DFT (PBEsol) predicts that Au2SrSiTe3Se (space group P1) has a calculated band gap of 0.36 eV.

HISS predicts that the (010) surface of HgTl2Se2 (space group Pbam) (5.7 Å thick layer) has a calculated band gap of 1.91 eV.

r²SCAN+D3(BJ)-ATM gives the (010) surface of Al2GaAs2Sb (space group Imm2) (18.5 Å thick layer) a calculated band gap of 0.91 eV.

hybrid DFT (HSE06) predicts that the (010) surface of Hg2CdSeTe2 (space group Cmc21) (11.7 Å thick layer) has a calculated band gap of 1.32 eV.

HISS predicts that In2SiS3 (space group P-1) has a calculated band gap of 2.21 eV.

hybrid DFT (HSE06) predicts that the (0001) surface of Ni7Fe2 (space group P-31m) (18.1 Å thick layer) has a calculated band gap of 0.00 eV.

PBEsol+DMFT gives Al3Fe3CuMn (space group Imm2) a calculated band gap of 0.00 eV.

hybrid DFT (HSE06) predicts that Mg2HfGeO6 (space group R3) has a calculated band gap of 5.94 eV.

DFT (PBEsol) predicts that the (110) surface of Fr2RbLuF6 (space group Fm-3m) (13.6 Å film) has a calculated band gap of 4.64 eV.

DFT (PBEsol) predicts that MgHgZn6S4Se4 (space group Fmm2) has a calculated band gap of 1.19 eV.

N12-SX predicts that the (010) surface of PdBa2PH (space group P21/m) (8.8 Å thick layer) has a calculated band gap of 1.51 eV.

hybrid DFT (HSE06) gives MnZrGe2 (space group P4/nmm) a calculated band gap of 0.00 eV.

PBEsol+DMFT gives the (110) surface of Mo2Hf2C3 (space group C2/m) (9.0 Å thick layer) a calculated band gap of 0.00 eV.

As measured, GeS (Pnma) has a band gap of 1.6 eV (nanostructure, 60 layers, absorption edge). hybrid DFT (HSE06) predicts that a free-standing 2D crystal of GeS (space group P3m1) (layer count 3) has a calculated band gap of 0.89 eV.

HSEsol gives the (100) surface of LuVO3 (space group Pnma) (11.1 Å film) a calculated band gap of 2.34 eV.

hybrid DFT (HSE06) predicts that Hf3TiTa4Cr4 (space group P2/m) has a calculated band gap of 0.00 eV.

hybrid DFT (HSE06) gives Zr3O (space group R-3c) a calculated band gap of 0.00 eV.

PBEsol+DMFT predicts that Al4NiCo2Rh (space group R-3m) has a calculated band gap of 0.00 eV.

hybrid DFT (HSE06) predicts that Sn3Nb4 (space group I4/mmm) has a calculated band gap of 0.00 eV.

GW (G0W0 from HSE06) gives In2GaN3 (space group Cc) a calculated band gap of 1.15 eV.

hybrid DFT (HSE06) predicts that ZrYN2 (space group P4/mmm) has a calculated band gap of 0.00 eV.

In experiments on bulk CaI2 (P-3m1), the band gap is 6.0 eV. DFT (LDA) gives a free-standing 2D crystal of CdI2-type CaI2 (layer count 4) a calculated band gap of 3.53 eV.

DFT (r2SCAN) predicts that Co8Rh (space group I4/mmm) has a calculated band gap of 0.00 eV.

OFR2 predicts that ZnHgMg2S4 (space group I-42m) has a calculated band gap of 1.82 eV.

MS1 predicts that the (110) surface of ZnYMgCa (space group F-43m) (5.2 Å thick layer) has a calculated band gap of 0.00 eV.

DFT (PBEsol) gives the (111) surface of PtK2 (space group Fm-3m) (8.6 Å thick layer) a calculated band gap of 1.38 eV.

hybrid DFT (HSE06) gives the (110) surface of Ir2MnHf (space group Fm-3m) (8.9 Å thick layer) a calculated band gap of 0.00 eV.

sX-LDA predicts that AlGa2InO6 (space group C2/c) has a calculated band gap of 3.69 eV.

r²SCAN+rVV10 gives Al2GaIn2As5 (space group C2) a calculated band gap of 1.20 eV.

r²SCAN+SOC predicts that NbTa2HfN4 (space group P3m1) has a calculated band gap of 0.00 eV.

DFT (PBEsol) gives Pt3Co8 (space group C2/m) a calculated band gap of 0.00 eV.

TM predicts that Ca4H7F (space group P-43m) has a calculated band gap of 1.15 eV.